Computed values

| Compound | Space group | Functional | Formation enthalpy [eV atom⁻¹] | expt. |
|---|---|---|---|---|
| xenotime HoPO4 | - | optB86b-vdW | -3.20 | formation enthalpy -1972 kJ/mol (powder, 298.15 K, oxide-melt solution calorimetry) |
| H4B2O4 | P2_1/c | HSE06+D3 | -1.43 | H4B2O4 (phase not stated): formation enthalpy -1410 kJ/mol (single crystal, 298.15 K, solution reaction calorimetry) |
| CaAlSiN3 | Cc | HSE06+D3 | -1.53 | - |
| RbBa2P5O15 | Pc | DFT (PBEsol) | -2.54 | - |
| C49 ZrSi2 | - | DFT (PBE) | -0.66 | formation enthalpy -159 kJ/mol (C49, 298 K) |
| hexagonal VSi2 | - | SCAN | -0.44 | formation enthalpy -125.52 kJ/mol, or -0.43364 eV/atom (298 K) |
| rocksalt MgS | Fm-3m | r2SCAN-L | -1.61 | formation enthalpy -346 kJ/mol, or -1.793 eV/atom (298.15 K) |
| ErBiW2O9 | Pnma | HSE06+D3 | -2.31 | - |
| ZrNiSn half-Heusler | - | DFT (r2SCAN) | -0.75 | - |
| TiB | Pnma | PET-OMATPES (a learned potential that was trained on r2SCAN), at its own relaxed structure and not DFT's | -0.89 | formation enthalpy -160.25 kJ/mol (298 K) |
| Cs3As | P6_3cm | optB88-vdW | -0.42 | - |
| α-CuN3 | - | BEEF-vdW | 0.61 | formation enthalpy 66.7 kcal/mol (298 K) |